Simulation summary

## In<sub>2</sub>BAsSb<sub>2</sub> (space group P3m1, #156)
PET-OMat-S (machine-learned potential) results
remark: without LO-TO splitting
highest zone-center phonon: 558 cm-1

## anatase titanium(IV) oxide, -1% uniaxial strain along [110]
GW (G₀W₀@PBEsol) results
calculated band gap: 3.74 eV
observed: unstrained TiO2 (anatase, I41/amd): band gap = 3.2 eV

## Mg<sub>2</sub>Cd<sub>3</sub>SeTe<sub>4</sub> (space group Cm, #8), +1.5% uniaxial strain along [010]
GGA-PBE results
lattice constant a: 23.83 Å
lattice constant b: 4.659 Å
lattice constant c: 6.379 Å
density: 4.745 g/cm³
mean distance to the nearest neighbour: 2.766 Å
shortest distance from Cd to its first shell of neighbours: 2.713 Å

## 14H-carborundum, +0.8% uniaxial strain along [1-100]
PET-OMat-S (machine-learned potential) results
volume: 10.5 Å³/atom
observed: unstrained SiC (P3m1): volume = 10.35 Å³/atom (diffraction)

## HfSSe (space group P-6m2, #187)
PBE+D3(BJ) results
formation energy: -1.31 eV/atom

## tin(IV) oxide (space group P4<sub>2</sub>/nmc, #137)
rigid-ion Morse (force field) results
lowest optical phonon at the zone centre (negative if imaginary): 76.74 cm⁻¹

## Mg3Al2N4 (space group C2/c)
GGA-PBE results
remark: doubtful
hole mass (harmonic mean over directions): 0.741 m_e

## In<sub>3</sub>GaSe<sub>4</sub> (space group I422, #97), on the lattice of In3GaS4
GGA-PBEsol results
mean distance to the nearest neighbour: 2.747 Å
mean distance from the Se site to its 2 nearest neighbours: 2.601 Å

## Sn<sub>4</sub>S<sub>7</sub>Se (space group R3m, #160), -2% uniaxial strain along [0001]
GGA-PBE results
electron effective mass: 0.42 m_e

## Li3TaNb2O9 (space group Cm)
GGA-PBEsol results
volume: 12.3 Å³/atom

## Mn2SeTe (space group P-4m2)
GGA-PBEsol results
remark: not the ground state
formation energy: 0.00 eV/atom

## Sb<sub>4</sub>Ga<sub>3</sub>BN<sub>8</sub> (space group Pm, #6)
PET-OMat-S (machine-learned potential) results
remark: without LO-TO splitting
highest zone-center phonon: 843 cm-1

## SnHgSeTe (space group Pmm2), -1% uniaxial strain along [001]
GGA-PBEsol results
volume: 27.3 Å³/atom

## Sn<sub>2</sub>SSe<sub>3</sub> (space group P-3m1, #164), -3% biaxial strain in the (0001) plane
PBE0@PBE results
calculated smallest direct gap: 2.040 eV

## Bi<sub>2</sub>Ti<sub>2</sub>Cr<sub>2</sub>O<sub>11</sub> (space group C2/m, #12)
PBE+U results
magnetic moment: 0.23 μB/atom

## arsenic (space group Imma, #74), at 2 GPa
LDA results
density of states within about 0.4 eV of the Fermi level: 0.146 states/eV per atom

## YGdO3 (space group P3m1)
HSE results
largest spin moment on one atom: 6.842 μB

## CuGaSe2 (space group I41/amd)
r²SCAN results
remark: doubtful: it includes the strain energy of another functional's geometry
energy relative to the I-42d structure: 257.9 meV/atom

## La2PbSnS6 (space group P21/c), -3.6% uniaxial strain along [100], other dimensions held
RPBE results
density of states within about 0.4 eV of the Fermi level: 0.215 states/eV per atom

## GeSb<sub>2</sub>SeTe<sub>3</sub> (space group R3m, #160), +0.8% biaxial strain in the (0001) plane
rev-vdW-DF2 results
energy relative to the unstrained cell: 0.855 meV/atom
mean in-plane stress, positive in tension: 0.563 GPa

## ZnCdGe<sub>2</sub>O<sub>6</sub> (space group R3, #146)
GGA-PBE results
calculated smallest direct gap: 1.813 eV

## HfZr<sub>2</sub>TiSe<sub>8</sub> (space group P2/m, #10)
rev-vdW-DF2 results
density of states within about 0.4 eV of the Fermi level: 0.230 states/eV per atom

## IrCuAl (space group Fmmm, #69)
GGA-PBEsol results
density of states within about 0.2 eV of the Fermi level: 0.431 states/eV per atom

## Ag<sub>3</sub>Zn<sub>3</sub>Sn<sub>2</sub> (space group Pm, #6), +1% biaxial strain in the (010) plane
r2SCAN+rVV10 results
density of states within about 0.2 eV of the Fermi level: 0.280 states/eV per atom

## KNaTaNbO<sub>6</sub> (space group Pmmm, #47)
GGA-PBE results
remark: without LO-TO splitting
highest zone-center phonon: 864 cm-1

## ZrSiO4 (space group F-43m), on the lattice of TiSiO4
GGA-PBEsol results
calculated band gap: 5.13 eV
observed: unstrained ZrSiO4 (amorphous): band gap = 6.0 eV

## Cu<sub>2</sub>GaAlTe<sub>4</sub> (space group I-4, #82), +2.4% uniaxial strain along [100], other dimensions held
GGA-PBE results
calculated smallest direct gap: 0.409 eV
observed: Cu2GaAlTe4 (alloy, I-42d): band gap = 1.65 eV (film, optical absorption)

## Sn<sub>8</sub>S<sub>2</sub>Se<sub>3</sub>Te<sub>3</sub> (space group Pmm2, #25), +2% biaxial strain in the (010) plane
HSE results
calculated smallest direct gap: 0.429 eV

## Co<sub>2</sub>Ni<sub>2</sub>GeSi<sub>3</sub> (space group Pm, #6), +1.6% biaxial strain in the (001) plane
WC results
density of states within about 0.2 eV of the Fermi level: 0.382 states/eV per atom
energy relative to the unstrained cell: 5.746 meV/atom
mean in-plane stress, positive in tension: 4.737 GPa

## Ru<sub>2</sub>Co<sub>2</sub>PtAl<sub>5</sub> (space group P4mm, #99), +2.4% uniaxial strain along [001]
MACE-MPA-0 (machine-learned potential) results
volume: 13.1 Å³/atom

## α-trisilicon tetranitride, -3% biaxial strain in the (0001) plane
GGA-PBEsol results
electron effective mass: 0.76 m_e
observed: Si3N4 (amorphous): electron mass = 0.5 m_e (film, approximate value)

## GeSi<sub>13</sub> (space group R3m, #160)
GGA-PBEsol results
calculated band gap: 0.46 eV